crystal & symmetry & system & theory & remark & result & measured \\
\hline
monoclinic PdSe2 & - & Li at an interstitial site & the study of a defect (r2SCAN, against HSE06's band edges) & - & defect's formation energy in mid-gap, under the growth that favours it 0.45 eV; interstitial's formation energy in mid-gap, from its element -1.60 eV & - \\
Hf4TaRu5 & P4/mmm & - & r2SCAN meta-GGA & - & volume 16.6 Å³/atom & - \\
Ca2Ni7P4 & Pmn21 & (103) surface, no spin & r2SCAN meta-GGA & - & surface energy 1.33 J/m2 & - \\
Sr3Ga3TaSi2O14 & No. 150 & - & r2SCAN meta-GGA & - & volume 13.2 Å³/atom & volume = 13.15 Å³/atom (diffraction) \\
Rh3Cu2Sb & No. 164 & - & r2SCAN meta-GGA & +1.19 eV on another face & adsorption energy of H less that of S by r2SCAN 1.47 eV & - \\
CaPtSb & No. 216 & - & r2SCAN+rVV10 & - & density 8.32 g/cm³; cohesive energy 4.65 eV/atom; states at Fermi level 0.666 per eV per atom & - \\
Sr7Cu8VO16 & No. 44 & - & r2SCAN+U & - & density 5.75 g/cm³; energy above competing phases 143 meV/atom; states at Fermi level 0.12 per eV per atom & - \\
K2Ge2O5 & No. 9 & - & r2SCAN+rVV10 & - & calculated least direct gap 3.68 eV & - \\